1. Mg$_2$AlNbO$_6$ (R3), R3-ordered, unlike-pair fraction 54%: DFT-PBE crystal density 4.193 g/cm^3, average nearest-neighbor distance ⟨d$_{NN}$⟩ 1.926 Å, a-axis lattice constant 5.105 Å, cell length c 27.85 Å
2. WN (P-6m2), in the unit cell of NbN: PET-OMat-S (machine-learned potential) (remark: without LO-TO splitting) ω$_{max}$(Γ) 330 1/cm
3. MoAl$_2$ (Fm-3m): DFT (LDA) (remark: doubtful) largest local magnetic moment (spin contribution) 0.007 μ_B
4. BaSrScTaO$_6$ (P4/nmm): PW91 (remark: doubtful: it includes the strain energy of another functional's geometry) energy relative to the F-43m ordering -4.053 meV atom⁻¹
5. HfPt$_2$Se$_6$ (P-3m1), +1% uniaxial strain parallel to [1-100]: rSCAN computed bandgap 0.00 eV
6. Y$_2$FeAlO$_6$ (Fm-3m): TPSS D(E) averaged from about 0.2 eV below to about 0.2 eV above E$_F$ 0.392 states/eV per atom, spin polarisation of the electronic states near the Fermi level -100 %, largest local magnetic moment (spin contribution) 0.859 μ_B
7. In2Al5P2Sb5 (Cm): PET-OMat-S (machine-learned potential) polycrystalline shear modulus in the Voigt-Reuss-Hill approximation 27.87 GPa, E$_{VRH}$ 70.58 GPa
8. T′-La$_4$Ni$_3$O$_8$, under biaxial strain of +2% in the (001) plane, other dimensions fixed: CHGNet 0.3.0 (machine-learned potential) energy relative to the unstrained structure 8.526 meV atom⁻¹, mean biaxial stress (tension positive) 4.642 GPa
9. YInN$_2$ (P-3m1): GW (G₀W₀@PBE) computed bandgap 1.30 eV
10. TiCu (P6$_3$/mmc): DFT-r2SCAN (remark: doubtful) E$_{form}$ 0.31 eV/atom [observed: TiCu (P4/nmm): formation enthalpy = -19.2 kJ/mol (powder, high-temperature calorimetry)]
11. Ge$_3$Si (R3m), under biaxial strain of +2.4% in the (11-20) plane, other dimensions fixed: HSEsol (remark: doubtful: the step to a band edge, which was taken from another method's bands, may not hold here) computed bandgap 0.58 eV
12. YSc$_2$N$_3$ (P-3m1), ε$_{biax}$ = +2% in the (10-10) plane: DFT-PBE D(E) averaged from about 0.2 eV below to about 0.2 eV above E$_F$ 0.020 states/eV per atom
13. NaZnSb (P4/nmm): DFT-r2SCAN (remark: doubtful) D(E) averaged from about 0.2 eV below to about 0.2 eV above E$_F$ 0.069 states/eV per atom
14. In$_2$AlSb$_2$As (P3m1): DFT (LDA) E$_{form}$ -0.17 eV/atom
15. Al$_3$In (I4/mmm): DFT-PBE DOS at E$_F$ 0.449 states/eV per atom, mean Fermi velocity ⟨v$_F$⟩ 14.14 10⁵ m/s
16. wurtzite AlN (P6$_3$mc), +0.5% uniaxial strain parallel to [0001]: MEAM (force field) atomic volume 10.5 Å3/atom [observed: unstrained AlN (P63mc): volume = 10.43 Å³/atom (diffraction)]
17. LiAuO (Fddd), under 5 GPa pressure: DFT-PBE m$_e$* 0.10 m₀
18. ReSSe, sheet: CHGNet 0.3.0 (machine-learned potential) average in-plane Young's modulus of the sheet 40.84 N/m
19. HfSiTe, sheet, strained +0.5% along both in-plane axes: DFT-r2SCAN (remark: without LO-TO splitting) ω$_{max}$(Γ) 329 1/cm
20. Ga2Al5 (C2/m): PET-OMAD-S (machine-learned potential) incompressibility 74 GPa
21. IrCuAl$_4$ (P4/mmm): DFT-PBEsol (remark: doubtful: the k-mesh, or the interpolation on it, may be too coarse) D(E) averaged from about 0.2 eV below to about 0.2 eV above E$_F$ 0.412 states/eV per atom
22. hcp Hf: CHGNet 0.3.0 (machine-learned potential) atomic volume 22.4 Å3/atom [observed: volume = 22.35 Å³/atom (diffraction)]
23. rhombohedral perovskite LaGaO$_3$: DFT (LDA) computed bandgap 3.25 eV [observed: LaGaO3 (orthorhombic perovskite, Pnma): band gap = 4.4 eV]
24. ZrTa3AlC5 (R3m), -2.25% uniaxial strain along [0001]: DFT (LDA) atomic volume 10.8 Å3/atom
25. TlGaSSe, sheet: DFT-PBEsol (remark: doubtful) conduction band minimum below the vacuum level 4.60 eV
26. P, sheet: PBEsol+D3(BJ) ionisation energy 4.80 eV
27. CdMg$_4$S$_4$Te (R3m), ε$_{biax}$ = +1% in the (0001) plane: DFT-PBE a-axis lattice constant 4.199 Å, cell length c 50.64 Å, crystal density 3.000 g/cm^3, average nearest-neighbor distance ⟨d$_{NN}$⟩ 2.519 Å, minimum distance from Te to its nearest neighbors 2.764 Å, distance from Te to its farthest first-shell neighbor 2.822 Å
28. Y$_2$Ge$_2$O$_5$ (P-3m1): HSE06@PBE computed smallest direct gap 1.842 eV
29. Sc$_2$InGaO$_6$ (R3): DFT-PBE computed bandgap 3.20 eV
30. Ga$_4$TeSe$_3$ (P3m1), -0.5% uniaxial strain parallel to [0001]: PBE+D3(BJ) (remark: without LO-TO splitting) ω$_{max}$(Γ) 296 1/cm
31. Nb$_4$CrN$_5$ (I4/mmm): optB86b-vdW (remark: not the ground state) net magnetization 0.27 μB per atom
32. NbSe$_2$, sheet, strained +0.5% along both in-plane axes: GFN1-xTB (tight binding) D(E) averaged from about 0.2 eV below to about 0.2 eV above E$_F$ 1.597 states/eV per atom, energy relative to the unstrained structure 0.359 meV atom⁻¹, avg. in-plane σ$_{2D}$ (tension > 0) 0.285 N/m